First-principles data

1. tetragonal ZrRuIrSi₂ [I4̄m2]: DFT (r2SCAN) ρ(300 K) 23.7 μΩ cm
2. hexagonal AlB₂ [P6/mmm]: DFT (r2SCAN) ρ(300 K) 3.9 μΩ cm
3. hexagonal NbVP [P6̄2m]: DFT (PBEsol) (remark: doubtful) ρ(300 K) 74.5 μΩ cm
4. tetragonal Zr₄PtGa [I422]: DFT (PBEsol) ρ(300 K) 95.0 μΩ cm
5. TiWB2 [Amm2]: DFT (r2SCAN) ρ(300 K) 12.5 μΩ cm
6. La2PtSe [R-3m]: DFT (PBEsol) ρ(300 K) 45.4 μΩ cm
7. monoclinic ZrTaSi₂ [P2₁/m]: DFT (r2SCAN) ρ(300 K) 35.7 μΩ cm
8. hexagonal TiTaInC [P6₃mc], keeping the TiVInC lattice: DFT (PBEsol) ρ(300 K) 16.9 μΩ cm
9. hexagonal Ti₃Cd [P6₃/mmc]: DFT (r2SCAN) (remark: doubtful) ρ(300 K) 121.4 μΩ cm
10. CdPtSn [F-43m]: DFT (PBEsol) ρ(300 K) 7.4 μΩ cm
11. tetragonal ordered Mg₀.₂₅Cd₀.₇₅ [I4/mmm]: DFT (PBEsol) ρ(300 K) 5.9 μΩ cm
12. hexagonal YZrB₄ [P6/mmm], (1,1) superlattice: DFT (PBEsol) ρ(300 K) 8.4 μΩ cm
13. tetragonal Mo₃Rh₂Pt [P4/mmm], keeping the V₃Rh₂Pt lattice: DFT (r2SCAN) ρ(300 K) 9.7 μΩ cm
14. cubic YRu [Pm3̄m]: DFT (PBEsol) ρ(300 K) 6.5 μΩ cm
15. ScZr2Al [I-4m2]: DFT (r2SCAN) ρ(300 K) 75.2 μΩ cm
16. cubic SrCaPtZn [F4̄3m]: DFT (PBEsol) ρ(300 K) 19.9 μΩ cm
17. trigonal Ti₂CuAl₉ [P3̄m1]: DFT (r2SCAN) ρ(300 K) 16.7 μΩ cm
18. NbNi4Al5 [P4/mmm]: DFT (r2SCAN) ρ(300 K) 12.1 μΩ cm
19. orthorhombic ZrTi₂N [Cmmm]: DFT (r2SCAN) ρ(300 K) 20.3 μΩ cm
20. orthorhombic IrCu₃ [Pmmm], keeping the IrRh₃ lattice: DFT (r2SCAN) ρ(300 K) 23.0 μΩ cm
21. ZrIr2Ga [P4/mmm]: DFT (PBEsol) ρ(300 K) 11.1 μΩ cm
22. tetragonal Nb₂VZn [P4/mmm]: DFT (PBEsol) ρ(300 K) 37.0 μΩ cm
23. LiPtAl2 [Fm-3m]: DFT (r2SCAN) ρ(300 K) 6.3 μΩ cm
24. trigonal Ta₃Zr₂CN₄ [P3m1]: DFT (PBEsol) ρ(300 K) 38.6 μΩ cm
25. orthorhombic TaRhPt [Imm2]: DFT (r2SCAN) ρ(300 K) 21.2 μΩ cm
26. HfTaGaC [P-3m1]: DFT (r2SCAN) ρ(300 K) 35.3 μΩ cm
27. tetragonal TiV₅Sb₂ [P4̄m2]: DFT (r2SCAN) ρ(300 K) 96.6 μΩ cm
28. tetragonal AuPd [I4₁/amd], keeping the PtPd lattice: DFT (r2SCAN) ρ(300 K) 3.1 μΩ cm; vs experiment: unstrained AuPd (alloy, Fm-3m): resistivity = 23.53 μΩ cm (293 K, recommended value from a critical evaluation of measurements)
29. NbWMo2 [P4/mmm]: DFT (PBEsol) ρ(300 K) 4.0 μΩ cm
30. cubic CuNiSb [F4̄3m]: DFT (PBEsol) ρ(300 K) 7.2 μΩ cm
31. orthorhombic LiCu₃ [Pmm2], keeping the PdCu₃ lattice: DFT (r2SCAN) ρ(300 K) 5.6 μΩ cm
32. Mo2NiRh [Pmm2], on the lattice of Mo2IrRh: DFT (r2SCAN) ρ(300 K) 23.1 μΩ cm